{"compound": "ScGaAlN3", "space_group": "P3m1, No. 156", "method": "GW (G0W0 from PBE)", "theoretical Eg^dir [eV]": 3.324}
{"compound": "HfPtS4", "space_group": "P2/m, No. 10", "method": "r²SCAN+rVV10", "theoretical Eg^dir [eV]": 1.207}
{"compound": "B1 NaI", "method": "DFT-r2SCAN", "theoretical Eg^dir [eV]": 4.477, "expt.": "band gap = 5.8 eV"}
{"compound": "BeSiCSe", "system": "two-dimensional crystal, keeping the BeSiCTe lattice", "method": "DFT-r2SCAN", "theoretical Eg^dir [eV]": 1.911}
{"compound": "β-Si3N4", "system": "at 2 GPa", "method": "HSE06@PBE", "theoretical Eg^dir [eV]": 5.995, "expt.": "Si3N4 (c (cubic), Fd-3m) at ambient pressure: band gap = 4.8 eV"}
{"compound": "Mg2Zn3O5", "space_group": "Cm, No. 8", "system": "under biaxial strain of -1% in the (001) plane", "method": "AM05", "theoretical Eg^dir [eV]": 1.730, "expt.": "Zn0.6Mg0.4O (alloy, wurtzite, P63mc): optical gap = 4.35 eV (film, 298 K, approximate, excitonic absorption edge, barrier layers, optical transmittance)"}
{"compound": "TiO2", "space_group": "Fd-3m", "system": "-2.4% uniaxial strain along [001]", "method": "GFN1-xTB (tight binding)", "theoretical Eg^dir [eV]": 3.151, "expt.": "unstrained TiO2 (anatase, I41/amd): smallest direct gap = 3.5 eV"}
{"compound": "Zn5Se4Te", "space_group": "I-4m2", "system": "+2% biaxial strain in the (100) plane, other dimensions held", "method": "PBE+D3(BJ)", "theoretical Eg^dir [eV]": 0.767}
{"compound": "tetragonal SrTiO3", "space_group": "I4/mcm, No. 140", "method": "PBE+rVV10L+U", "theoretical Eg^dir [eV]": 2.430, "expt.": "band gap = 3.26 eV (perovskite, single crystal, 3 K, optical absorption)"}
{"compound": "PbSnNF", "space_group": "Amm2, No. 38", "method": "rev-vdW-DF2", "theoretical Eg^dir [eV]": 1.105}
{"compound": "In2SeS", "system": "sheet", "method": "WC", "theoretical Eg^dir [eV]": 1.819}
{"compound": "GeBi4Te7", "space_group": "P-3m1, No. 164", "system": "under biaxial strain of +3% in the (0001) plane", "method": "rev-vdW-DF2", "theoretical Eg^dir [eV]": 0.265, "expt.": "unstrained GeBi4Te7 (P-3m1): band gap = 0.21 eV (electrical resistivity)"}
{"compound": "RbAgO", "space_group": "P4/nmm", "system": "on the lattice of RbKO", "method": "DFT-PBEsol", "theoretical Eg^dir [eV]": 0.664}
{"compound": "Ba2ZrSnO6", "space_group": "P4/mmm, No. 123", "system": "under biaxial strain of +3% in the (100) plane", "method": "HSE06@PBE", "theoretical Eg^dir [eV]": 3.671, "expt.": "unstrained BaZr0.5Sn0.5O3 (alloy, Pm-3m): band gap = 4.2 eV (UV-vis diffuse reflectance at room temperature)"}
{"compound": "Sc2GeSiO7", "space_group": "Cm", "system": "on the lattice of In2GeSiO7", "method": "revTPSS", "theoretical Eg^dir [eV]": 4.619}
{"compound": "SnSiO4", "space_group": "Pmmm, No. 47", "system": "at 5 GPa", "method": "HSE06@PBE", "theoretical Eg^dir [eV]": 3.980}
{"compound": "cristobalite-type GeO2", "space_group": "P4_12_12, No. 92", "method": "DFT-PBE", "theoretical Eg^dir [eV]": 3.267, "expt.": "GeO2 (rutile, P42/mnm): band gap = 4.68 eV (10 K, optical absorption)"}
{"compound": "SnO", "space_group": "Pmn2_1, No. 31", "system": "at 2 GPa", "method": "DFT-HSE06", "theoretical Eg^dir [eV]": 2.558, "expt.": "SnO (P4/nmm) at ambient pressure: smallest direct gap = 2.27 eV"}
{"compound": "KBaPbNbO6", "space_group": "F-43m", "method": "HSE06@PBE", "theoretical Eg^dir [eV]": 3.210}
{"compound": "GeAs2S2Te2", "space_group": "Cm, No. 8", "system": "keeping the GeSb2S2Te2 lattice", "method": "DFT-HSE06", "theoretical Eg^dir [eV]": 0.554}
{"compound": "cubic CaSnO3", "method": "WC", "theoretical Eg^dir [eV]": 3.117}
{"compound": "AlBN2", "space_group": "P3m1", "system": "-4.5% biaxial strain in the (0001) plane", "method": "GW (G0W0 from PBEsol)", "theoretical Eg^dir [eV]": 6.357}
{"compound": "SnCO4", "space_group": "Cc, No. 9", "method": "HSE06@PBE", "theoretical Eg^dir [eV]": 3.515}
{"compound": "GaAlO3", "space_group": "Cm, No. 8", "method": "HSE06@PBE", "theoretical Eg^dir [eV]": 5.188, "expt.": "GaAlO3 (alloy, R-3c): band gap = 6.45 eV (film, XPS energy-loss onset)"}